Calculated properties

KSbSe2 [P-1] was studied in r2SCAN+rVV10, where its E_f equals -0.81 eV atom⁻¹.
rhombohedral PbGeO3 [R-3] was studied in r2SCAN+rVV10, where its shear modulus equals 32 GPa and its Young's modulus E equals 79 GPa.
orthorhombic MgSn2O5 [Cmcm] was studied in MPB, on r2SCAN with the gap of HSE06, where its lower wavelength bound of a waveguide's anomalous-dispersion regime equals 682 nm.
monoclinic Ag2HgSiSe4 [Pc] was studied in r2SCAN+rVV10, where its E_f equals -0.30 eV atom⁻¹.
Within DD-r2SCANH with spin-orbit coupling, tetragonal Zn2GeSe4 [I-42m] is found to have a calculated Eg of 2.72 eV.
monoclinic Li2GeN2 [P21/c] was studied in r2SCANh, where its ε∞ equals 4.34, its lowest zone-center optical phonon frequency equals 83 cm-1 and its frequency of the highest optical mode at the Γ point (LO–TO splitting included) equals 855 cm-1.
tetragonal Al2GeS [I-42d] was studied in r2SCAN, where its ρ equals 3.02 g/cc, its signed distance to the hull of all other phases (positive above) equals 41 meV atom⁻¹ and its cohesive energy equals 4.01 eV atom⁻¹.
Within r2SCAN+rVV10, the (110) surface of tetragonal In2GeS [I-42d] is found to have an E_surf of 0.62 J m⁻².
hexagonal La2Si3O9 [P63/m] was studied in r2SCAN0, of the electrons alone, at long wavelengths, where its birefringence δ equals 0.012 and its refractive index equals 1.662.
Within r2SCAN, orthorhombic Sc4PtTe [Pnma] is found to have a Fermi velocity (RMS average) of 2.34 10⁵ m/s, an a-axis plasma frequency of 1.01 eV, a plasma frequency along the b axis of 3.48 eV and an ωp (E ∥ c) of 1.03 eV.
hexagonal perovskite Ba5Nb4O15 (start: r²SCAN) was studied in GW (G₀W₀@r2SCAN), where its calculated Eg equals 4.51 eV. In the lab, Ba5Nb4O15 (P-3m1) shows a band gap of 3.59 eV (powder, UV-vis diffuse reflectance).
Within Meep, on r2SCAN with the gap of HSE06, hexagonal ScAlCO [P63mc] is found to have a WGP extinction ratio at λ = 193 nm of 36.7 dB and a transmittance of the wire-grid polarizer at 193 nm of 20 %.